Calculated properties

Calculations on LiNiAl₂ (Fm3̄m) (on the lattice of LiIrAl2) with WC yield a density of states N(E) averaged over approximately EF ± 0.2 eV of 0.261 states/eV per atom, a mean Fermi velocity ⟨vF⟩ of 9.166 10⁵ m/s and a maximum local spin moment of 0.000 μB. Calculations on C15 ZrFe₂ (-2.25% uniaxial strain along [110], other dimensions held) with PBE yield a density of states N(E) averaged over approximately EF ± 0.2 eV of 0.726 states/eV per atom, a spin polarization near EF of -15.17 % and a maximum local spin moment of 1.854 μB. In experiments on unstrained ZrFe2 (Fd-3m), the ordered moment is 2.11 μB (single crystal, for Fe, 4.2 K, polarized and unpolarized neutron diffraction). Calculations on metallic silver (Fm3̄m) (at 2 GPa) with TPSS yield a density of states N(E) averaged over approximately EF ± 0.2 eV of 0.262 states/eV per atom and a mean Fermi velocity ⟨vF⟩ of 14.26 10⁵ m/s. Calculations on CaSc2NbO6 (R32) (at 9 GPa) with PBEsol yield a density of states N(E) averaged over approximately EF ± 0.2 eV of 0.448 states/eV per atom. With PBEsol, we obtain for NbW₇ (P2/m) a density of states N(E) averaged over approximately EF ± 0.2 eV of 0.419 states/eV per atom. Calculations on HfTiVN₃ (I4mm) with PBE yield a density of states N(E) averaged over approximately EF ± 0.2 eV of 0.512 states/eV per atom. With LDA, we obtain for AgSb₂Au (Cmmm) (at 1.5 GPa) a density of states N(E) averaged over approximately EF ± 0.2 eV of 0.385 states/eV per atom and a mean Fermi velocity ⟨vF⟩ of 12.22 10⁵ m/s. With PBEsol, we obtain for LaCrGe₃ (P6₃/mmc) (-1.5% biaxial strain in the (10-10) plane) a density of states N(E) averaged over approximately EF ± 0.2 eV of 0.343 states/eV per atom, a spin polarization near EF of -50.25 %, a maximum local spin moment of 1.268 μB, an energy difference ΔE with respect to the unstrained lattice of 6.134 meV per atom and an average in-plane normal stress (+ tensile, − compressive) of -3.620 GPa. Measurements on unstrained LaCrGe3 (P63/mmc) find an ordered moment of 1.22 μB (for Cr, by neutron diffraction). With PBEsol, we obtain for TiTaNbC₃ (P3m1) a density of states N(E) averaged over approximately EF ± 0.2 eV of 0.322 states/eV per atom. Calculations on TiNbN₂ (P6̄m2) (+3% uniaxial strain along [0001], other dimensions held) with optB88-vdW yield a density of states N(E) averaged over approximately EF ± 0.2 eV of 0.467 states/eV per atom, a mean Fermi velocity ⟨vF⟩ of 3.358 10⁵ m/s, an energy difference ΔE with respect to the unstrained lattice of 17.18 meV per atom and a uniaxial stress σ (positive in tension) of 17.61 GPa. Calculations on cobalt monoaluminide (R3̄m) (-0.5% biaxial strain in the (0001) plane) with LDA yield a density of states N(E) averaged over approximately EF ± 0.2 eV of 0.918 states/eV per atom, a mean Fermi velocity ⟨vF⟩ of 2.577 10⁵ m/s, a spin polarization near EF of -39.16 % and a maximum local spin moment of 1.245 μB. Calculations on ordered Mn₃Sn₀.₅Ge₀.₅C (P4/mmm) (-4.5% biaxial strain in the (001) plane) with PBE yield a density of states N(E) averaged over approximately EF ± 0.2 eV of 0.669 states/eV per atom, a spin polarization near EF of -36.54 % and a maximum local spin moment of 1.112 μB. With r²SCAN, we obtain for CoNi3Si4 (R3) (-1.5% biaxial strain in the (0001) plane) a density of states N(E) averaged over approximately EF ± 0.2 eV of 0.233 states/eV per atom, an energy difference ΔE with respect to the unstrained lattice of 5.610 meV per atom and an average in-plane normal stress (+ tensile, − compressive) of -5.651 GPa. Calculations on PdIrGe (P63/mmc) (at 16 GPa) with PBE yield a density of states N(E) averaged over approximately EF ± 0.2 eV of 0.488 states/eV per atom. Calculations on MoAg (Cmmm) with r²SCAN yield a density of states N(E) averaged over approximately EF ± 0.2 eV of 0.657 states/eV per atom and a mean Fermi velocity ⟨vF⟩ of 5.770 10⁵ m/s. Calculations on V2ZnAl (P4/mmm) (on the lattice of Mn2ZnAl) with PBEsol yield a density of states N(E) averaged over approximately EF ± 0.2 eV of 0.646 states/eV per atom and a mean Fermi velocity ⟨vF⟩ of 3.239 10⁵ m/s.